[PBE] germania in C2/m, no. 12, at the lattice parameters of TiO2: average nearest-neighbor distance = 1.861 angstrom, average distance from the Ge site to its first coordination shell = 1.939 angstrom
[WC] TlSbPBr in R3m, +1.6% biaxial strain in the (0001) plane: density of states within about 0.2 eV of the Fermi energy = 0.113 states/eV per atom
[PBE+D3(BJ)] MoW3Se4Te4 in Pmm2, no. 25: distance from tungsten to the furthest atom in its first coordination sphere = 2.715 angstrom
[PBEsol] macedonite (PTO), +2% (110) biaxial strain: a = 3.881 angstrom, theoretical density = 7.693 g cm⁻³, average nearest-neighbor distance = 1.991 angstrom, shortest Ti nearest-neighbour distance = 1.751 angstrom, distance from titanium to the furthest atom in its first coordination sphere = 1.983 angstrom, out-of-plane strain normal to (110) = -0.989 %; vs expt.: unstrained PbTiO3 (P4mm): density = 7.9 g/cm³ (single crystal); unstrained PbTiO3 (tetragonal perovskite, P4mm): a = 3.902, c = 4.143 Å
[PBE+U] CoMn2Rb2O4 in C2/c, no. 15: a = 15.63 angstrom, b-axis length = 6.876 angstrom, lattice constant c = 5.831 angstrom, ∠(a, c) of the conventional cell = 101.4 degrees
[PET-OMat-S (machine-learned potential)] AuCuBrI in Pmm2, no. 25 (remark: without LO-TO splitting): highest-frequency Γ mode without LO–TO splitting = 132 cm^-1
[r²SCAN] NiTiSi4 in R-3m, no. 166 (remark: doubtful: it includes the strain energy of another functional's geometry): E_f = -0.34 eV per atom
[LDA] AlB7N8 in Cm, no. 8, under 1 GPa (remark: doubtful): hole effective mass (harmonic mean over directions) = 1.069 m_0
[LDA] AlGa5N6 in P31m, no. 157, +1.5% (0001) biaxial strain: volume = 11.5 Å3/atom
[PBE+U] V2MnNa6F18 in P1, no. 1: largest on-site spin moment = 2.980 μ_B
[LDA] InBr in Cmcm, +1% uniaxial strain along [100]: frequency of the lowest Γ-point optical mode (negative values denote imaginary frequencies) = 23.49 cm^-1
[HSEsol] GeSiO4 in P21: calculated Eg (direct) = 6.013 eV
[MACE-MPA-0+D3(BJ) (machine-learned potential)] Al4AsN3 in P-43m, no. 215: volume = 12.6 Å3/atom
[r²SCAN] D022 tantalum trialuminide in I4/mmm, no. 139, +2% axial strain in the [110] direction: volume = 15.9 Å3/atom; vs expt.: unstrained TaAl3 (I4/mmm): volume = 15.75 Å³/atom (293 K, diffraction)
[PBE] hafnium germanate in I41/a, no. 88, -0.5% axial strain in the [100] direction (remark: doubtful): me* = 0.73 m_0
[PBEsol] AgLiSe in P4/nmm, no. 129, +1% (001) biaxial strain: strain energy per atom = 0.925 meV per atom, avg. in-plane stress (+ = tension) = 0.828 GPa
[LDA] 3R-MoTe2 in R3m: volume = 24.9 Å3/atom; vs expt.: MoTe2 (P63/mmc): volume = 24.96 Å³/atom (diffraction)
[SevenNet-l3i5 (machine-learned potential)] RuNiGe2 in P4/mmm: volume = 13.3 Å3/atom
[r²SCAN] AlGa2InSb4 in R3m, no. 160, +1.5% axial strain in the [0001] direction: a = 4.407 angstrom, lattice constant c = 44.00 angstrom, theoretical density = 5.173 g cm⁻³, average nearest-neighbor distance = 2.695 angstrom, shortest Ga nearest-neighbour distance = 2.672 angstrom, distance from gallium to the furthest atom in its first coordination sphere = 2.695 angstrom
[PBE] Pb3SnSe2Te2 in C2/m, no. 12 (remark: doubtful): hole effective mass (harmonic mean over directions) = 0.106 m_0
[PBE] ZrHfN2 in P4/mmm, no. 123: a = 3.229 angstrom, lattice constant c = 4.563 angstrom, theoretical density = 10.39 g cm⁻³, average nearest-neighbor distance = 2.281 angstrom
[r2SCAN+D3(BJ)] PtTaS4 in P2/m, no. 10, under 0.5 GPa: volume = 19.6 Å3/atom
[PBE] Fe2ZrO4 in Fd-3m: magnetic moment per atom = 1.14 Bohr magnetons per atom
[rSCAN] zincblende magnesium oxide, at the lattice parameters of ZnO: calculated band gap = 4.40 eV; vs expt.: unstrained MgO (magnesia, Fm-3m): band gap = 7.8 eV
[SevenNet-l3i5 (machine-learned potential)] ScAlN2 in Pmc21, Pm order with 67% unlike pairs: energy relative to the P3m1 ordering = -49.03 meV per atom
[PET-OMAD-S (machine-learned potential)] GaBPSb in Pmm2, no. 25 (remark: doubtful: it relaxed to a cell whose proportions differ from the given one's by over 8%): polycrystalline shear modulus in the Voigt-Reuss-Hill approximation = 34.47 GPa, Young's modulus (Voigt–Reuss–Hill average) = 91.41 GPa
[SevenNet-l3i5 (machine-learned potential)] GaSrLiP2 in I-4m2, no. 119, -1% axial strain in the [110] direction: strain energy per atom = 0.340 meV per atom, axial stress under uniaxial loading (tensile positive) = -0.554 GPa
[PET-MAD-S 1.6 (machine-learned potential)] Ge2SiN4 in P21/m, no. 11: volume = 11.6 Å3/atom
[SevenNet-0+D3(BJ) (machine-learned potential)] Sc2Cd3SnO8 in Cm: frequency of the lowest Γ-point optical mode (negative values denote imaginary frequencies) = 35.78 cm^-1
[rigid-ion Morse (force field)] rutile tin dioxide, +1.5% (001) biaxial strain: frequency of the lowest Γ-point optical mode (negative values denote imaginary frequencies) = 168.6 cm^-1
[HSE06] ZnHgSSe in P3m1, no. 156: calculated Eg (direct) = 0.650 eV
[PBEsol] Ti2NbTaSi4 in Pmmm, no. 47, under 2.5 GPa: density of states within about 0.2 eV of the Fermi energy = 0.539 states/eV per atom